First-principles data

| Crystal | Symmetry | System | Method | Result | experiment |
|---|---|---|---|---|---|
| TiV2B4 | Immm, no. 71 | - | PBEsol | K_0 280 GPa | - |
| K2Pt2In | Immm, no. 71 | (100) surface plane | RPBE | ΔE_ads of undissociated CO2 at the RPBE level -0.68 eV | - |
| Hf15ReC16 | Im-3m, no. 229 | - | r2SCAN | magnetic moment per atom 0.0 Bohr magnetons per atom | - |
| ordered Ba0.8Sr0.2O | I4/m, no. 87 | - | r2SCAN | formation enthalpy -2.8 eV per atom | - |
| Zr3Co4Ge2Si2 | Immm, no. 71 | - | r2SCAN | mean energy for a set of vacant lattice sites 2.23 eV | - |
| LiV3O4 | Pm-3m, no. 221 | - | r2SCAN | maximum on-site magnetic moment 1.87 μB; magnetic polarization J 0.00 T; Fermi-level spin polarization magnitude 0.00 %; magnetic energy difference ΔE = E_other − E_FM (lowest-energy other order) -322 meV per magnetic atom | - |
| NbAsO4 | P2_1/c, no. 14 | - | r2SCAN | modulus of rigidity 42 GPa; Young's modulus E 103 GPa | - |
| HgZnSeS | R3m, no. 160 | - | HSE06 | computed min. direct gap 1.23 eV; computed band gap in the presence of spin-orbit coupling 1.18 eV | - |
| BaGe2Se5 | Fd-3m, no. 227 | - | HSE06 | computed min. direct gap 2.36 eV; computed band gap in the presence of spin-orbit coupling 2.35 eV | - |
| LiSc2I2Br | I4/mmm, no. 139 | - | r²SCAN+rVV10 | modulus of rigidity 19 GPa; Young's modulus E 48 GPa | - |
| CsCu3Ge4Si3S12 | P-43n | - | r²SCAN+rVV10 | volume 21 Å3/atom | - |
| perovskite SrIrO3 | Pnma, no. 62 | (001) surface plane | r2SCAN | electron work function 3.4 eV | SrIrO3 (orthorhombic perovskite, Pnma): work function 5.3 eV (film, XPS secondary electron cut-off) |